Computed values

Q: What does PET-OMat-S (machine-learned potential) give for vanadium(IV) oxide in Fm3̄m, cubic?
A: The polycrystalline shear modulus in the Voigt-Reuss-Hill approximation is 131.6 GPa, the E_VRH is 338.2 GPa, the stiffness matrix element C11 is 599.5 GPa, the stiffness matrix element C12 is 94.27 GPa, the stiffness matrix element C44 is 82.33 GPa and the Poisson's ratio (Voigt–Reuss–Hill average) is 0.285.

Q: What does HSE06+D3 give for C₁₀H₁₀Cl₂CdN₆O₂ in P1̄, triclinic?
A: The calculated direct gap Eg,dir is 3.972 eV.

Task: estimate the DFT-HSE06 result for SnMn₄C₂As in P6̄m2, hexagonal (remark: not the ground state).
Answer: D(E) averaged from about 0.2 eV below to about 0.2 eV above EF 0.387 states/eV per atom, spin polarisation near the Fermi level 16.65 % and largest local spin magnetic moment μ_spin 3.945 Bohr magnetons

Q: What does DFT-r2SCAN give for intermetallic UMn₂Sn₂ in I4/mmm, tetragonal (remark: not the ground state; doubtful)?
A: The formation energy is -0.1 eV per atom.

Q: What does MEAM (force field) give for intermetallic CrFe₃ in P6̄m2, hexagonal?
A: The polycrystalline shear modulus in the Voigt-Reuss-Hill approximation is 41.92 GPa, the E_VRH is 116.8 GPa, the energy relative to the R3̄m phase is 4.16 meV atom⁻¹, the Poisson's ratio (Voigt–Reuss–Hill average) is 0.393, the polycrystalline P-wave velocity is 5.556 km/s and the shear sound speed (polycrystalline) is 2.331 km/s.

Task: estimate the DFT-r2SCAN result for Ca₃Ga₂O₆ (calcium gallium oxide) in I4/mmm, tetragonal (+2% axial strain in the [100] direction).
Answer: mean atomic volume 12 Å^3/atom

Task: estimate the DFT-PBEsol result for intermetallic SrEu₄Ag₅ in P4/mmm, tetragonal.
Answer: magnetic moment per atom 2.9 μB/atom

Q: What does SevenNet-0 (machine-learned potential) give for Na2Li2SeTe in P4mm?
A: The stiffness matrix element C44 is 12.68 GPa, the Poisson's ratio (Voigt–Reuss–Hill average) is 0.264, the polycrystalline P-wave velocity is 3.569 km/s, the shear sound speed (polycrystalline) is 2.022 km/s and the Debye temperature (elastic) is 236.2 K.

Task: estimate the SevenNet-l3i5 (machine-learned potential) result for IrCo3Ag in R3m.
Answer: lowest q = 0 optical phonon frequency ν_opt (minus sign if imaginary) 47.38 cm⁻¹

In the lab, C14H14Cl2N2OZn (P-1) shows a = 7.981, b = 16.462, c = 19.508 Å (single crystal, 293 K, single-crystal X-ray diffraction, on the paper's own axes).
Q: What does r²SCAN+D3(BJ) give for C₁₄H₁₄Cl₂N₂OZn in P1̄, triclinic (P = 2 GPa)?
A: The length of lattice vector a is 7.087 Å, the unit-cell parameter b is 8.796 Å, the lattice constant c is 10.37 Å, the crystallographic density Dx is 1.890 g/cc, the average nearest-neighbor distance is 1.230 Å and the min. O–1NN distance is 1.326 Å.

Task: estimate the WC result for VHfTaO₆ (vanadium hafnium tantalum oxide) in P4₂nm, tetragonal.
Answer: D(E) averaged from about 0.4 eV below to about 0.4 eV above EF 0.372 states/eV per atom, spin polarisation near the Fermi level 99.99 % and largest local spin magnetic moment μ_spin 1.764 Bohr magnetons

Q: What does PET-MAD-S 1.6 (machine-learned potential) give for Al₂In₃N₂P₃ in R3m, rhombohedral (-3% (0001) biaxial strain, out-of-plane dimension fixed)?
A: The elastic strain energy is 25.60 meV atom⁻¹ and the average in-plane stress (tensile positive) is -7.535 GPa.